Calculated properties

We ran r2SCAN on tetragonal CuPt (#123) and found that its volume is 13.5 Å³/atom.

When monoclinic Ag2Te (#14) is calculated with HSE06, the formation energy per atom is -0.17 eV per atom. In experiments on it, the formation enthalpy is -37.3 kJ/mol.

We ran r2SCAN on orthorhombic AlSn2Y5 (#63) and found that its formation energy per atom is -0.70 eV per atom.

We ran PBEsol on AcF3 (Pmmn) (remark: without LO-TO splitting) and found that its ω_max(Γ) is 406 cm-1.